Computed values

When the Pt-Zn-Ni compound PtZn7Ni in Fmm2, orthorhombic is calculated with MACE-MPA-0 (machine-learned potential), the V/N is 14.0 A^3/atom.

When the cesium sodium tantalum selenide CsNa2TaSe4 in I-42m, tetragonal is calculated with PBEsol, the V/N is 32.4 A^3/atom.

When the La-Ir-Cu-Tl compound La2Ir3CuTl4 in P-4m2, tetragonal is calculated with optPBE-vdW, the V/N is 23.8 A^3/atom.

When Hf3TiN2 in Amm2 (-0.5% biaxial strain in the (001) plane) is calculated with PET-OMAD-S (machine-learned potential), the V/N is 14.2 A^3/atom.

We ran PET-OMat-S (machine-learned potential) on the tungsten ruthenium cobalt silicide WRu3CoSi5 in P4mm, tetragonal (+1.2% biaxial strain in the (001) plane) and found that its V/N is 12.8 A^3/atom.

When the magnesium sodium tin selenide MgNa2SnSe4 in I-4, tetragonal is calculated with PET-OMat-S (machine-learned potential) (remark: doubtful: it relaxed to a cell whose proportions differ from the given one's by over 8%), the V/N is 30.8 A^3/atom.

We ran rev-vdW-DF2 on Sn5S4Se6 in P3m1, trigonal and found that its V/N is 25.0 A^3/atom.

When Mo2NbSi3C6 in P3m1, trigonal is calculated with PBEsol, the V/N is 11.6 A^3/atom.

We ran r²SCAN on the Mg-Zr-In compound MgZr4In5 in P4/mmm, tetragonal and found that its V/N is 22.0 A^3/atom.

When unstrained TiNi2Ga (Fm-3m) is measured, the volume is 12.71 Å³/atom (diffraction). We ran MS1 on the Ti-Ni-Ga compound TiNi2Ga in P4/mmm, tetragonal (+1.6% biaxial strain in the (001) plane) and found that its V/N is 12.8 A^3/atom.

In experiments on Mn2U (Fd-3m), the volume is 15.28 Å³/atom (diffraction). When cubic Laves phase Mn2U is calculated with r²SCAN (remark: doubtful), the V/N is 16.3 A^3/atom.

When the yttrium scandium indium nitride Y2ScInN4 in Cmmm, orthorhombic is calculated with HSE06, the V/N is 13.3 A^3/atom.

We ran r²SCAN on Zr4Ir4Si3Ge in Pm (-4.5% uniaxial strain along [100]) and found that its V/N is 15.9 A^3/atom.

When LiTiPtGa in P42/mmc is calculated with PBEsol, the V/N is 14.2 A^3/atom.

When V4C2SnGe in P-6m2, hexagonal is calculated with HSE06, the V/N is 12.3 A^3/atom.

When Mn5Pt in Cmmm is calculated with PET-OMat-S (machine-learned potential), the V/N is 12.8 A^3/atom.

We ran r2SCAN+D4 on CS2 in Cmce, orthorhombic and found that its V/N is 26.1 A^3/atom.

When SnBi2HfO6 in R3 is calculated with AM05, the V/N is 15.6 A^3/atom.

We ran PBEsol on the magnesium copper indium selenide Mg2CuInSe4 in I-4, tetragonal (at 6 GPa) and found that its V/N is 23.0 A^3/atom.

We ran HSE06 on the silver indium antimonide AgIn6Sb in P4/mmm, tetragonal (remark: doubtful: the cell may not be fully relaxed) and found that its V/N is 25.8 A^3/atom.

We ran PBEsol on the indium mercury telluride In4HgTe3 in P2/c, monoclinic and found that its V/N is 28.9 A^3/atom.

We ran HSE06 on double perovskite WCdBa2O6 in Fm-3m, cubic and found that its V/N is 14.6 A^3/atom.

When HfSn3S3Se5 in P3m1, trigonal (-2% biaxial strain in the (0001) plane) is calculated with rev-vdW-DF2, the V/N is 24.2 A^3/atom.

We ran PBEsol on Al2In2NP3 in P3m1, trigonal and found that its V/N is 20.2 A^3/atom.

Experimentally, SO2 (Aea2) has a volume of 18.45 Å³/atom (143 K, diffraction). When SO2 in Aea2, orthorhombic is calculated with PET-OMat-S+D3(BJ) (machine-learned potential), the V/N is 17.8 A^3/atom.

When the magnesium silver manganese oxide MgAg2MnO4 in P2/m, monoclinic (-0.75% biaxial strain in the (001) plane) is calculated with N12, the V/N is 11.4 A^3/atom.

We ran SevenNet-0+D3(BJ) (machine-learned potential) on Al4Ga4Te3SeS4 in P3m1, trigonal and found that its V/N is 24.3 A^3/atom.

When ZrCdSi2O7 in C2, monoclinic (-3% uniaxial strain along [100]) is calculated with PBEsol, the V/N is 12.2 A^3/atom.

When unstrained Cu2ZnSnS4 (I-4) is measured, the volume is 20.02 Å³/atom (293 K, diffraction). When the copper zinc tin sulfide Cu2ZnSnS4 in I-4, tetragonal (+0.8% biaxial strain in the (110) plane) is calculated with PBEsol, the V/N is 19.6 A^3/atom.

We ran PBEsol on the Rh-Ni-Zn-Ga compound RhNiZnGa in F-43m, cubic and found that its V/N is 12.5 A^3/atom.

We ran HISS on boron carbide (B13C2) and found that its V/N is 7.3 A^3/atom.

Experimentally, Cd2Nb2O7 (Fd-3m) has a volume of 12.67 Å³/atom (diffraction). We ran r²SCAN on the cadmium niobium oxide Cd2Nb2O7 in C2/m, monoclinic and found that its V/N is 15.5 A^3/atom.